PBE run on CuZr₂ (space group C2/m, #12), -3.6% equibiaxial strain in (010), other strain components zero finished: density of states N(E) averaged over approximately EF ± 0.2 eV = 0.940 states/eV per atom
HSE06@PBE run on cubic perovskite calcium hafnium oxide (space group Pm3̄m, #221), under an applied pressure of 4 GPa finished: theoretical min. direct gap = 5.806 eV
GW (G0W0 from PBE) run on ordered Ga₀.₇₅Al₀.₂₅N (space group Amm2, #38), +2% uniaxial deformation along [010] finished: theoretical min. direct gap = 3.259 eV [observed: Ga0.75Al0.25N (alloy, P63mc): band gap = 3.95 eV (film, 106 nm, 300 K, spectroscopic ellipsometry)]
PBEsol run on SrPbZr2O6 (space group I-42m), +2% uniaxial strain along [100] finished: energy relative to the unstrained structure = 3.008 meV atom⁻¹, axial stress under uniaxial loading (tensile positive) = 3.690 GPa
rev-vdW-DF2 run on NbCl5 (space group P21/c) finished: theoretical min. direct gap = 2.115 eV [observed: NbCl5 (C2/m): band gap = 2.7 eV]
r2SCAN run on TiYAl₂O₆ (space group P3̄m1, #164) finished: total magnetic moment per atom = 0.10 μ_B/atom
PET-OMat-S (machine-learned potential) run on CoPt₂Ni (space group R3m, #160) finished: formation energy from the elements = -0.01 eV atom⁻¹
PBEsol run on fluorite-type cobalt disilicide (space group Fm3̄m, #225), -1.5% equibiaxial strain in (111), other strain components zero finished: density of states N(E) averaged over approximately EF ± 0.2 eV = 0.327 states/eV per atom, average Fermi velocity = 7.720 10⁵ m/s, energy relative to the unstrained structure = 8.460 meV atom⁻¹, ⟨σ∥⟩ (tension positive) = -7.398 GPa
r2SCAN run on TiSi (titanium monosilicide) (space group Cmmm, #65) finished: frequency of the lowest Γ-point optical mode (negative values denote imaginary frequencies) = 148.0 cm⁻¹
rSCAN run on PtNiGe (space group P63/mmc) finished: density of states N(E) averaged over approximately EF ± 0.2 eV = 0.564 states/eV per atom
MACE-MPA-0 (machine-learned potential) run on Hg₃S₂Se (space group Cm, #8) finished: formation energy from the elements = -0.16 eV atom⁻¹
LDA run on AlSb (aluminium antimonide) (space group P6̄m2, #187) finished: density of states N(E) averaged over approximately EF ± 0.2 eV = 0.504 states/eV per atom
LDA run on Zn6WO8 (space group Fm-3m), at 8 GPa finished: lattice parameter a = 8.406 Å, crystal density = 7.873 g/cm^3, mean nearest-neighbour (NN) spacing = 2.046 Å, shortest Zn–neighbor distance in the first coordination shell = 2.102 Å, maximum first-shell Zn–neighbour separation r_max = 2.105 Å, ΔV/V = -5.081 %
PBEsol run on ordered Sn₀.₇₅Ge₀.₂₅S₂, 2D slab finished: electron affinity (EA) = 5.46 eV
PBEsol run on NbMo₅ (space group Cmmm, #65), under biaxial strain of +1% in the (001) plane finished: volume = 15.8 Å^3/atom
PBEsol+D3(BJ) run on MoSi2-type Au₂Al finished: density of states N(E) averaged over approximately EF ± 0.2 eV = 0.228 states/eV per atom, average Fermi velocity = 11.72 10⁵ m/s
PBE+D3(BJ) run on Mo2S3Se (space group P3m1), -1.5% biaxial strain in the (0001) plane finished: volume = 17.4 Å^3/atom
HSE06@PBE run on Cs₂Sn₂Cl₃Br₃ (space group P4mm, #99), under biaxial strain of +0.8% in the (110) plane finished: theoretical VBM–CBM gap = 1.22 eV [observed: unstrained CsSnCl1.5Br1.5 (alloy, Pm-3m): band gap = 2.26 eV (diffuse reflectance)]
LDA run on Ba2In2O5 (space group Ima2) (remark: doubtful: it includes the strain energy of another functional's geometry) finished: formation energy from the elements = -2.39 eV atom⁻¹
LDA run on SbBN₂ (space group P6̄2m, #189) finished: density of states N(E) averaged over approximately EF ± 0.4 eV = 0.373 states/eV per atom
PBE run on rock-salt NdSe (space group Fm-3m) finished: total magnetic moment per atom = 1.87 μ_B/atom
r2SCAN run on FeB2N3 (space group R32) finished: maximum site-projected spin moment = 1.771 μB
PBEsol run on Ga₃AsSb₂ (space group Imm2, #44) finished: volume = 26.5 Å^3/atom
PBEsol run on PdPt₃O₃Te (space group Pm, #6) finished: volume = 15.5 Å^3/atom
r2SCAN run on NbMo₂C₃ (space group P6̄2m, #189), under an applied pressure of 10 GPa finished: theoretical VBM–CBM gap = 0.00 eV
PBEsol run on CuAu₂AgSn₄ (space group P2/m, #10) finished: formation energy from the elements = -0.14 eV atom⁻¹
revPBE run on MnFe₂Pt₂Ni₇ (space group Pmmm, #47) finished: density of states N(E) averaged over approximately EF ± 0.4 eV = 0.823 states/eV per atom, near-EF spin polarization = -37.85 %, maximum site-projected spin moment = 3.490 μB
SevenNet-l3i5 (machine-learned potential) run on titanium(IV) oxide(B) (space group C2/m, #12), under biaxial strain of +1.5% in the (001) plane finished: volume = 12.4 Å^3/atom [observed: unstrained TiO2 (P42/mnm): volume = 10.38 Å³/atom (diffraction)]
LDA run on Zn3SSe2 (space group P3m1), +1% uniaxial strain along [1-100] finished: volume = 20.8 Å^3/atom
PET-OMAD-S+D3(BJ) (machine-learned potential) run on zinc aluminate spinel, under biaxial strain of -1.6% in the (001) plane finished: volume = 9.2 Å^3/atom [observed: unstrained ZnAl2O4 (Fd-3m): volume = 9.46 Å³/atom (diffraction)]
PET-OMAD-S+D3(BJ) (machine-learned potential) run on CdZnGe₄O₁₀ (space group Amm2, #38), under biaxial strain of -1.6% in the (001) plane (remark: doubtful: it relaxed to a cell whose proportions differ from the given one's by over 8%) finished: energy relative to the unstrained structure = 3.603 meV atom⁻¹, ⟨σ∥⟩ (tension positive) = -3.313 GPa
LDA run on In2SiO5 (space group Pnma) finished: theoretical min. direct gap = 2.044 eV